half-Heusler SnIrMn / vdW-DF2 / unit-cell parameter a 6.334 Å; vs observed: a = 6.182 Å (diffraction)
CdDyCsSe3 (Cmcm) / vdW-DF2 / unit-cell parameter a 4.402 Å / unit-cell edge length b 16.373 Å / unit cell dimension c 11.484 Å; vs observed: a = 4.242, b = 15.827, c = 11.083 Å (153 K, diffraction, on the paper's own axes)
InO3H3 (R-3) / DFT (LDA) / unit-cell parameter a 11.059 Å / unit cell dimension c 6.717 Å
Er (P6_3/mmc) / revPBE / unit-cell parameter a 3.619 Å / unit cell dimension c 5.620 Å; vs observed: a = 3.563, c = 5.599 Å (hcp, single crystal, 293 K, X-ray diffraction)
wurtzite CuH / r2SCAN+D4 / unit-cell parameter a 2.822 Å / unit cell dimension c 4.525 Å; vs observed: a = 2.89, c = 4.61 Å (wurtzite, X-ray and neutron diffraction)
PbFCl-type BaClF / rVV10 / unit-cell parameter a 4.398 Å / unit cell dimension c 7.264 Å; vs observed: a = 4.39, c = 7.23 Å (E0_1 type)
sphene (TiCaSiO5) (C2/c) / PBE+D3 / unit-cell parameter a 6.573 Å / unit-cell edge length b 8.717 Å / unit cell dimension c 7.046 Å / interaxial angle β 113.72 degrees
benitoite (TiBaSi3O9) / r2SCANh / unit-cell parameter a 6.638 Å / unit cell dimension c 9.770 Å; vs observed: a = 6.6, c = 9.71 Å (benitoite)